formula, symmetry, case, method, remark, result, observed
anti-CdCl2-type Cs2O, -, -, PBE+D3(BJ), -, computed electronic band gap 1.00 eV, band gap = 2.0 eV (n-type)
AlIn7P6Sb2, #6, -, PBEsol+D3, doubtful: it includes the strain energy of another functional's geometry, formation energy -0.17 eV atom⁻¹, -
VTi4CN4, #71, -1% (001) biaxial strain, DFT-LDA, -, density of states within about 0.2 eV of the Fermi energy 0.450 states/eV per atom, -
Zr3Ge3N8, #174, -, DFT-LDA, -, hole eff. mass (directional harmonic avg.) 1.219 m_0, -
CdMgNF, #156, -, GGA-PBE, without LO-TO splitting, ω_max(Γ) 534 cm-1, -
diamond cubic Si, -, -, r2SCAN meta-GGA, -, volume per atom 20.1 A^3/atom, volume = 20.02 Å³/atom (diffraction)
GaScYN3, #156, -, GGA-PBE, -, hole eff. mass (directional harmonic avg.) 0.662 m_0, -
Mo3W2N5, #187, "uniaxially strained by +2.4% along [0001], zero transverse strain", MACE-MPA-0 (machine-learned potential), -, E_strain 15.50 meV/atom; applied uniaxial stress (σ > 0 for tension) 20.38 GPa, -